Task: estimate the DD-RSH-CAM result for rhombohedral ordered Mg0.5Hg0.5O (No. 166) (+2% strain along [1-100], no Poisson relaxation).
Answer: theoretical E_gap 4.3 eV

Task: estimate the hybrid DFT (HSE06) result for rhombohedral TaCuO3 (No. 167).
Answer: ΔE_f -2.1 eV atom⁻¹

Q: What does WC give for rhombohedral GaYSe2 (No. 166)?
A: The Debye temperature derived from elastic moduli is 266.9 K.

Task: estimate the mBEEF result for trigonal ZnTiB (No. 164).
Answer: N(E) within ~0.2 eV of E_F 0.320 states/eV per atom

Q: What does DFT-PBEsol give for hexagonal Ti4C2SbTe (No. 187)?
A: The ΔE_f is -0.8 eV atom⁻¹.

Task: estimate the SCAN result for orthorhombic Ca3GeO (No. 74).
Answer: theoretical E_gap 0.3 eV
In experiments on it, the band gap is 0.8 eV (powder, diffuse reflectance).

Task: estimate the hybrid DFT (HSE06) result for trigonal Zn2Hg4S3Se3 (No. 156) ((0001)-plane biaxial strain: -0.75%).
Answer: theoretical E_gap 0.4 eV

Q: What does r2SCANh+SOC give for rhombohedral YAg2NaCl6 (No. 148)?
A: The theoretical smallest valence-to-conduction band gap at the same k-point is 4.582 eV.